Calculated properties

## yttrium scandium tin carbide YSc2SnC (P4/mmm, no. 123)
WC results
electronic DOS in a window of about ±0.2 eV centered on the Fermi energy: 0.499 states/eV per atom

## niobium telluride Nb5Te4 (I4/m, no. 87), biaxial ε∥ = -0.5%, (001) plane
SOGGA11 results
electronic DOS in a window of about ±0.2 eV centered on the Fermi energy: 0.631 states/eV per atom

## vanadium sulfide V5S4 (I4/m, no. 87), +2.4% equibiaxial strain in (100), other strain components zero
r2SCAN results
electronic DOS in a window of about ±0.2 eV centered on the Fermi energy: 0.651 states/eV per atom
mean in-plane stress σ∥ (positive = tensile): 6.728 GPa

## magnesium lanthanum chromium oxide MgLa2CrO6 (R-3, no. 148)
PBEsol results
electronic DOS in a window of about ±0.2 eV centered on the Fermi energy: 0.522 states/eV per atom
electron spin polarization in an energy window around EF: 100 %
largest local magnetic moment (spin contribution): 1.862 μB

## As3Se2S2 (C2/m, no. 12)
SCAN+rVV10 results
electronic DOS in a window of about ±0.2 eV centered on the Fermi energy: 0.289 states/eV per atom

## lanthanum manganese silicide LaMnSi (P4/nmm, no. 129)
LDA results
electronic DOS in a window of about ±0.2 eV centered on the Fermi energy: 0.805 states/eV per atom
electron spin polarization in an energy window around EF: -69.61 %
largest local magnetic moment (spin contribution): 2.033 μB
expt.: ordered moment 3.27 μB (powder, for Mn, 1.4 K, neutron diffraction)

## intermetallic ZnSnBi2 (P4/mmm, no. 123)
LDA results
remark: doubtful
electronic DOS in a window of about ±0.2 eV centered on the Fermi energy: 0.535 states/eV per atom
Fermi velocity averaged over the Fermi surface: 9.041 10⁵ m/s

## BaCaPt (P4/nmm)
SOGGA results
remark: doubtful
electronic DOS in a window of about ±0.2 eV centered on the Fermi energy: 0.536 states/eV per atom